When cubic lanthanum hexaboride(110) surface in Pm-3m (11.7 Å film) is calculated with PBEsol, the work function Φ is 5.02 eV. In the lab, it shows a work function of 2.65 eV (single crystal, (110) face, 300 K, field-emission retarding potential).